Computed values

The (001) surface of LaMn6Ge6 (space group Cmmm) was studied in r2SCAN, where its surface energy equals 1.0 J m⁻².
MoCuZn2 (space group P4/mmm, no. 123) was studied in r2SCAN, where its magnetic moment per atom equals 0.0 μB/atom.
Hf3SiC (space group Cmcm, no. 63) was studied in Eliashberg theory (on r2SCAN's linear response, with PBEsol's spin-orbit correction), where its r2SCAN electronic specific heat coefficient γ, including any spin-orbit correction equals 7.93 mJ/(mol K²), its anisotropic Eliashberg Tc with the r2SCAN functional (incl. SOC correction, if any) equals 0.4 K, its EPC constant λ (r2SCAN, SOC-corrected where applicable) equals 0.41, its isotropic Eliashberg T_c (r2SCAN, SOC-corrected where applicable) equals 0.4 K, its clean-limit London penetration depth (r2SCAN, with any spin-orbit correction) equals 59 nm and its coherence length ξ of the defect-free superconductor from r2SCAN, with any correction for spin-orbit interaction equals 1083 nm.
The (110) facet of Ba3ZnAl4 (space group Pmmn, no. 59) was studied in r2SCAN, where its work function φ equals 2.2 eV.
Within r2SCAN, Er2GeO5 (space group P21/c, no. 14) is found to have a formation energy of -3.2 eV atom⁻¹.
AgZn2InTe4 (space group I-4, no. 82) was studied in r2SCAN with the gap of HSE06, with independent particles, where its max. principal optical refractive index extrapolated to zero photon energy equals 2.87 and its E_0 (Wemple-DiDomenico model) equals 3.7 eV.
Within rev-vdW-DF2, La2O (space group R-3m, no. 166) is found to have a formation energy of -1.8 eV atom⁻¹.
perovskite YGaO3 (space group Pnma, no. 62) was studied in r2SCAN, where its formation energy equals -3.0 eV atom⁻¹.
Within r2SCAN, Ni7Ge4 (space group Imm2, no. 44) is found to have a formation energy of -0.2 eV atom⁻¹.
Within Boltzmann equation in r2SCAN+rVV10, with Na's mass set to 3, Na2ZnSiTe4 (space group I-42m, no. 121) (temperature: 300, mass of: Na, mass: 3.0) is found to have a r²SCAN BTE mode-averaged phonon linewidth normalized by frequency at room temperature with mass substitution on one element of 8.21 %.
Within r2SCAN, Ca3SnF2 (space group Cmcm, no. 63) is found to have a computed energy band gap of 1.3 eV.
cubic hafnium pyrovanadate (space group Pa-3, no. 205) was studied in HSE06, where its atomic volume equals 17 Å³/atom. When HfV2O7 (Pa-3) is measured, the volume is 16.77 Å³/atom (diffraction).
Within r2SCAN, from the optical spectrum, PdTe5 (space group P2/m, no. 10) is found to have a Drude plasma frequency of 5.31 eV.
Ba3CrS5 (space group P63/mcm, no. 193) was studied in r2SCAN, where its atomic volume equals 25 Å³/atom.
β-stannous tungstate was studied in r2SCAN, of the electrons alone, at long wavelengths, where its Δn equals 0.000 and its optical refractive index equals 2.003.
Within r2SCAN, Ba2GaSn3 (space group Cm, no. 8) is found to have a computed energy band gap of 0.0 eV.
NaCl-type strontium telluride was studied in r2SCAN, where its bulk elastic modulus equals 35 GPa. In experiments on it, the bulk modulus is 40 GPa (powder, high-pressure X-ray diffraction).
Ca3SnSe4 (space group P4/mmm, no. 123) was studied in r2SCAN, where its atomic volume equals 27 Å³/atom.
MoRu2 (space group C2/m) was studied in G₀W₀@r2SCAN, where its G0W0 electron lifetime at 2 eV equals 7.0 fs, its electron inelastic mean free path λ at 2 eV in the G0W0 approximation equals 2.67 nm, its electron inelastic mean free path λ at 5 eV in the G0W0 approximation equals 1.7 nm, its G0W0 quasiparticle lifetime of holes 2 eV below the Fermi level equals 6.4 fs and its inelastic mean free path (IMFP) of 2 eV holes from G₀W₀ equals 1.8 nm.
Ba3In2Te2S4 (space group Imm2, no. 44) (temperature: 300) was studied in derived from AMSET without the carriers' screening of phonons (r2SCAN's bands fitted to HSE06's, with spin-orbit coupling), and from the phonons' Boltzmann equation (r2SCAN), where its maximum p-type thermoelectric figure of merit at 900 K (κ_L scaled from 300 K) equals 0.367.
Sc2ZnS (space group P63/mmc, no. 194) was studied in r2SCAN, where its theoretical density equals 4.02 g/cc, its decomposition energy (negative if stable) equals 141 meV atom⁻¹, its cohesive energy equals 4.24 eV atom⁻¹ and its DOS at the Fermi level equals 0.68 per eV per atom.
scheelite-type strontium molybdate (space group I41/a, no. 88) was studied in r2SCANh, where its formation energy equals -2.7 eV atom⁻¹. As measured, SrMoO4 (I41/a) has a formation enthalpy of -371.3 kcal/mol (298 K).
Within DD-RSH-CAM with spin-orbit coupling, Sr6ScAl(BO3)6 (space group R-3) is found to have a computed energy by which the lowest direct gap exceeds the band gap with the DD-RSH-CAM functional of 0.04 eV.
Within Ziman's formula (on r2SCAN's electron-phonon coupling, with PBEsol's spin-orbit correction), Th2Cu2Sn (space group Cmmm) is found to have a r2SCAN phonon-limited temperature coefficient of resistivity α at room temperature with any correction for spin-orbit coupling of 0.344 % per K.
Within r2SCAN+rVV10, the (100) facet of In7AlSb8 (space group F-43m, no. 216) is found to have a surface energy of 0.7 J m⁻².
Within r2SCAN+rVV10, Zr2CuSi4 (space group Cmcm, no. 63) (species: O2) is found to have an energy released on O2 uptake of 9.43 eV per molecule and a first-step O2 uptake by mass of 22.3 %.
Within HSE06, Ruddlesden-Popper Ba2ZrO4 (space group I4/mmm) is found to have a magnetic moment per atom of 0.0 μB/atom.
indium(III) antimonide (InSb) (space group F-43m, no. 216) (temperature: 300, grain: 20) was studied in Boltzmann equation in PET-MAD, on a structure that the potential relaxed and DFT didn't, where its off-diagonal share of the lattice thermal conductivity at room temperature in an MLIP-based BTE calculation equals 1.17 %, its four-phonon scattering fraction for heat-carrying phonons at room temperature (BTE, MLIP) equals 20.1 %, its phonon mean free path at 50% cumulative lattice thermal conductivity at room temperature (BTE, machine-learning potential) equals 295.0 nm, its aa component of the lattice thermal conductivity tensor at room temperature (phonon Boltzmann equation, ML interatomic potential) equals 16.47 W/m-K, its b-axis lattice thermal conductivity at room temperature (machine-learned interatomic potential, phonon BTE) equals 16.47 W/m-K and its MLIP-based BTE lattice thermal conductivity along c at room temperature equals 16.47 W/m-K. In experiments on it, the thermal conductivity is 16 W/(m K) (300 K, lattice part) and the thermal conductivity is 0.16 W/(cm K) (300 K, lattice part, n-type).
Ce3Pt3Bi4 (space group I-43d, no. 220) was studied in Boltzmann equation in r2SCAN, where its coherence fraction κ_C/(κ_P + κ_C) at room temperature from r2SCAN BTE calculations equals 14.53 % and its mean fractional phonon linewidth at room temperature from r²SCAN Boltzmann transport calculations equals 2.19 %.
HgSnAs2 (space group I-42d) was studied in Boltzmann equation in r2SCAN+rVV10, where its coherence fraction κ_C/(κ_P + κ_C) at room temperature from r2SCAN BTE calculations equals 8.10 % and its mean fractional phonon linewidth at room temperature from r²SCAN Boltzmann transport calculations equals 2.63 %.
Bi2O2(SO4) (space group P21/c, no. 14) was studied in HSE06, where its atomic volume equals 16 Å³/atom.
Within HSEsol, Ge2Te3 (space group R-3c, no. 167) is found to have a computed lowest direct bandgap of 0.72 eV, a computed band gap with SOC of 0.37 eV, a theoretical density of 5.34 g/cc and a decomposition energy (negative if stable) of 100 meV atom⁻¹.